{"compound": "HgSrN", "space_group": "P42/mmc", "method": "PET-MAD-S 1.6 (machine-learned potential)", "V/N [Å³ per atom]": 21.5}
{"compound": "CsCl-type YZn", "method": "PBE", "V/N [Å³ per atom]": 23.0, "measured": "volume 22.56 Å³/atom (diffraction)"}
{"compound": "AgCu", "space_group": "No. 156", "method": "MACE-MPA-0 (machine-learned potential)", "V/N [Å³ per atom]": 15.2}
{"compound": "Ga6P4SbAs", "space_group": "No. 6", "system": "(001) in-plane biaxial strain of -1.2%", "method": "GFN1-xTB (tight binding)", "V/N [Å³ per atom]": 23.3}
{"compound": "CoIn2TiN4", "space_group": "P-6m2", "method": "PET-OMat-S (machine-learned potential)", "V/N [Å³ per atom]": 13.4}
{"compound": "WTiO4", "space_group": "No. 65", "system": "+1.2% [100] uniaxial strain", "method": "PBE", "V/N [Å³ per atom]": 11.2}
{"compound": "InCuO", "space_group": "No. 67", "system": "1.5 GPa", "method": "PBEsol", "remark": "doubtful", "V/N [Å³ per atom]": 15.9}
{"compound": "MnFe2Co", "space_group": "No. 166", "system": "-1% [11-20] uniaxial strain", "method": "PBE", "remark": "doubtful", "V/N [Å³ per atom]": 10.9}
{"compound": "MgZnGe2O6", "space_group": "No. 146", "system": "(0001) in-plane biaxial strain of +3%", "method": "PBEsol", "V/N [Å³ per atom]": 10.3}
{"compound": "Pd7Se2", "space_group": "P21/c", "method": "PBEsol", "V/N [Å³ per atom]": 15.3, "measured": "volume 15.46 Å³/atom (diffraction)"}
{"compound": "P2OTe2", "space_group": "P4/nmm", "method": "PBE+D3(BJ)", "V/N [Å³ per atom]": 19.6}
{"compound": "Mg2CuGeO4", "space_group": "No. 8", "method": "r²SCAN", "V/N [Å³ per atom]": 10.3}
{"compound": "GeZnO2", "space_group": "No. 99", "system": "6 GPa", "method": "LDA", "V/N [Å³ per atom]": 12.0}
{"compound": "InBiS", "space_group": "No. 156", "method": "PET-OMAD-S (machine-learned potential)", "V/N [Å³ per atom]": 25.0}
{"compound": "L12 AuCu3", "space_group": "No. 221", "method": "r²SCAN+SOC", "V/N [Å³ per atom]": 13.0, "measured": "volume 13.08 Å³/atom (diffraction)"}
{"compound": "CuSn4", "space_group": "Ccce", "system": "-2% biaxial strain in the (001) plane", "method": "LDA", "V/N [Å³ per atom]": 22.3}
{"compound": "YGa2AlN4", "space_group": "No. 6", "system": "(001) in-plane biaxial strain of -1.6%", "method": "LDA", "V/N [Å³ per atom]": 12.1}
{"compound": "SiGe3", "space_group": "P3m1", "method": "LDA", "V/N [Å³ per atom]": 21.2}
{"compound": "Bi2Sb2S3Se3", "space_group": "No. 160", "system": "1 GPa", "method": "optB88-vdW", "V/N [Å³ per atom]": 26.9}
{"compound": "ordered In0.4Al0.6As", "space_group": "No. 160", "system": "(0001) in-plane biaxial strain of +1%", "method": "GFN1-xTB (tight binding)", "V/N [Å³ per atom]": 23.9}
{"compound": "cadmium dichloride", "space_group": "No. 58", "method": "PBEsol", "V/N [Å³ per atom]": 24.2, "measured": "CdCl2 (R-3m): volume 24.94 Å³/atom (diffraction)"}
{"compound": "cubic aluminium nitride", "space_group": "No. 216", "method": "LAK", "V/N [Å³ per atom]": 10.5, "measured": "AlN (P63mc): volume 10.43 Å³/atom (diffraction)"}
{"compound": "HfCo3B2", "space_group": "No. 191", "method": "revPBE", "V/N [Å³ per atom]": 10.4, "measured": "volume 10.27 Å³/atom (diffraction)"}
{"compound": "HfW2CN2", "space_group": "No. 156", "method": "PBEsol", "V/N [Å³ per atom]": 10.6}